Crystal; Space group; Case; Functional; Result; experimental value
KLiBr₃; R-3c, No. 167; -; GGA-PBE; "lattice constant a 7.893 Å; lattice constant c 16.11 Å; density 3.275 g/cm³; mean distance to the nearest neighbour 2.844 Å"; -
B-phase VO₂; -; -; GGA-PBEsol; "lattice constant a 11.88 Å; lattice constant b 3.703 Å; lattice constant c 6.320 Å; density 4.145 g/cm³; mean distance to the nearest neighbour 1.805 Å; β of the conventional cell 107.0 °"; a = 12.093, b = 3.702, c = 6.433 Å (on the paper's own axes), density = 4.05 g/cm³ (VO2(B))
ordered MoS₁.₇₅Se₀.₂₅; Cm, No. 8; +1.6% biaxial strain in the (100) plane; r²SCAN+D3(BJ); "lattice constant a 25.33 Å; lattice constant b 3.236 Å; lattice constant c 5.603 Å; density 5.096 g/cm³; mean distance to the nearest neighbour 2.421 Å; shortest distance from Se to its first shell of neighbours 2.527 Å"; -
Heusler Ru₂FeSi; -; -; GGA-PBEsol; "lattice constant a 5.836 Å; density 9.557 g/cm³; mean distance to the nearest neighbour 2.527 Å"; -
FeCo₃PtNi₃; P4mm, No. 99; +1% uniaxial strain along [001]; GGA-PBE; "lattice constant a 3.596 Å; lattice constant c 7.238 Å; density 10.71 g/cm³; mean distance to the nearest neighbour 2.518 Å; shortest distance from Ni to its first shell of neighbours 2.506 Å; longest distance from Ni to its first shell of neighbours 2.616 Å"; -
MgSn₂O₃; P4mm, No. 99; -; rev-vdW-DF2; "lattice constant a 3.870 Å; lattice constant c 14.40 Å; density 4.769 g/cm³; mean distance to the nearest neighbour 2.116 Å"; -
SnWO5; Pmn21; -2.4% uniaxial strain along [001]; GGA-PBEsol; "lattice constant a 3.837 Å; lattice constant b 3.869 Å; lattice constant c 13.13 Å; density 6.518 g/cm³; mean distance to the nearest neighbour 1.881 Å; shortest distance from O to its first shell of neighbours 1.779 Å"; -
Ba₂YNbO₆; Fm-3m, No. 225; -; r²SCAN; "lattice constant a 8.459 Å; density 6.063 g/cm³; mean distance to the nearest neighbour 2.219 Å; shortest distance from Ba to its first shell of neighbours 2.993 Å; longest distance from Ba to its first shell of neighbours 2.993 Å"; a = 8.432 Å (diffraction), density = 6.11 g/cm³
wurtzite InSb; P6₃mc, No. 186; +0.8% biaxial strain in the (0001) plane; GGA-PBE; "lattice constant a 4.719 Å; lattice constant c 7.670 Å; density 5.312 g/cm³; mean distance to the nearest neighbour 2.884 Å; shortest distance from In to its first shell of neighbours 2.884 Å; longest distance from In to its first shell of neighbours 2.886 Å"; "InSb (P63mc): a = 4.571, c = 7.522 Å (nanostructure, X-ray diffraction); unstrained InSb (zincblende, F-43m): density = 5780 kg/m³ (298 K)"
RhCoCuNi; Pmm2; Pmm2 order with 50% unlike pairs; GGA-PBE; "lattice constant a 2.607 Å; lattice constant b 4.202 Å; lattice constant c 4.457 Å; density 9.661 g/cm³; mean distance to the nearest neighbour 2.531 Å"; -
Sb; Pm-3m; at 8 GPa; r²SCAN; "lattice constant a 2.981 Å; density 7.630 g/cm³; mean distance to the nearest neighbour 2.981 Å; shortest distance from Sb to its first shell of neighbours 2.981 Å; longest distance from Sb to its first shell of neighbours 2.981 Å; change in volume -9.928 %"; "Sb (Pm-3m) at ambient pressure: a = 3.16 Å (diffraction); Sb (α, R-3m) at ambient pressure: density = 6.68 g/cm³"
AgCu₄Al₅; C2/m, No. 12; +1.2% uniaxial strain along [010]; r²SCAN; "lattice constant a 12.24 Å; lattice constant b 4.110 Å; lattice constant c 7.008 Å; density 5.681 g/cm³; mean distance to the nearest neighbour 2.480 Å; shortest distance from Ag to its first shell of neighbours 2.644 Å"; -